{"compound": "orthorhombic Y2Pt4Zn5", "space_group": "No. 69", "method": "r²SCAN", "average volume per atom [Å³/atom]": 17.9}
{"compound": "orthorhombic YAg2Zn", "space_group": "No. 63", "method": "r²SCAN", "average volume per atom [Å³/atom]": 20.2}
{"compound": "rhombohedral FeZr3F15", "space_group": "No. 167", "method": "r2SCAN+U", "average volume per atom [Å³/atom]": 12.0}
{"compound": "Ca3In2Al", "space_group": "Cmmm", "method": "r²SCAN", "average volume per atom [Å³/atom]": 27.4}
{"compound": "monoclinic KHC5O4S2", "space_group": "No. 14", "method": "r2SCAN+rVV10", "average volume per atom [Å³/atom]": 14.7}
{"compound": "hexagonal Hf4AuSiC2", "space_group": "No. 187", "method": "r²SCAN", "average volume per atom [Å³/atom]": 15.9}
{"compound": "Zr3C2N", "space_group": "I4/mmm", "method": "r²SCAN", "average volume per atom [Å³/atom]": 12.7}
{"compound": "orthorhombic AcPt2Pb", "space_group": "No. 51", "method": "r²SCAN", "average volume per atom [Å³/atom]": 24.6}
{"compound": "monoclinic Ca3PdSn3", "space_group": "No. 12", "method": "r²SCAN", "average volume per atom [Å³/atom]": 27.1}
{"compound": "tetragonal BaMg2ZnGa", "space_group": "No. 107", "method": "r²SCAN", "average volume per atom [Å³/atom]": 25.9}
{"compound": "triclinic C10H22MnN4O16P4", "space_group": "No. 2", "method": "r2SCAN+U+rVV10", "average volume per atom [Å³/atom]": 9.2, "observed": "volume 9.59 Å³/atom (291 K, diffraction)"}
{"compound": "orthorhombic FeCo5", "space_group": "No. 65", "method": "r²SCAN", "average volume per atom [Å³/atom]": 11.0}
{"compound": "Mg2Zn", "space_group": "I4/mcm", "method": "r²SCAN", "average volume per atom [Å³/atom]": 19.4}
{"compound": "orthorhombic Sn2GeTe3", "space_group": "No. 71", "method": "r2SCAN+rVV10", "average volume per atom [Å³/atom]": 29.9}
{"compound": "Ca8Rh3Pd2", "space_group": "Cmmm", "method": "r²SCAN", "average volume per atom [Å³/atom]": 25.7}
{"compound": "tetragonal TiVAl2", "space_group": "No. 123", "method": "r²SCAN", "average volume per atom [Å³/atom]": 15.4}
{"compound": "monoclinic Sr6As2PS", "space_group": "No. 14", "method": "r2SCAN+rVV10", "average volume per atom [Å³/atom]": 32.7}
{"compound": "tetragonal LaCeSe2F2", "space_group": "No. 99", "method": "r²SCAN", "average volume per atom [Å³/atom]": 20.4}
{"compound": "cubic V6GaSi", "space_group": "No. 200", "method": "r²SCAN", "average volume per atom [Å³/atom]": 13.1}
{"compound": "rhombohedral HgGa4Sb4Te", "space_group": "No. 160", "method": "r2SCAN+rVV10", "average volume per atom [Å³/atom]": 29.6}
{"compound": "monoclinic Na3NdEr2Te6", "space_group": "No. 12", "method": "r2SCAN+rVV10", "average volume per atom [Å³/atom]": 31.3}
{"compound": "hexagonal rubidium manganese bromide", "space_group": "No. 194", "method": "r2SCAN+U+rVV10", "average volume per atom [Å³/atom]": 30.6, "observed": "volume 31.55 Å³/atom (diffraction)"}
{"compound": "tetragonal Y4ZrRh5", "space_group": "No. 123", "method": "r²SCAN", "average volume per atom [Å³/atom]": 19.5}
{"compound": "tetragonal Nb2RuB2", "space_group": "No. 127", "method": "r²SCAN", "average volume per atom [Å³/atom]": 11.9}
{"compound": "trigonal La2Pt6Zn", "space_group": "No. 164", "method": "r²SCAN", "average volume per atom [Å³/atom]": 19.0}
{"compound": "trigonal K3Sr(BO3)2", "space_group": "No. 164", "method": "r²SCAN", "average volume per atom [Å³/atom]": 16.3}
{"compound": "Cs3NaCd2F9", "space_group": "P-3m1", "method": "r²SCAN", "average volume per atom [Å³/atom]": 17.7}
{"compound": "HfIrGe", "space_group": "P-62m", "method": "r²SCAN", "average volume per atom [Å³/atom]": 17.0}
{"compound": "monoclinic Pd3Au2Ga2", "space_group": "No. 12", "method": "r²SCAN", "average volume per atom [Å³/atom]": 16.1}
{"compound": "orthorhombic CaCu3Zn2", "space_group": "No. 63", "method": "r²SCAN", "average volume per atom [Å³/atom]": 16.4}
{"compound": "PdZn5", "space_group": "Cmmm", "method": "r²SCAN", "average volume per atom [Å³/atom]": 13.9}
{"compound": "Fe2Al", "space_group": "C2/m", "method": "r²SCAN", "average volume per atom [Å³/atom]": 12.5}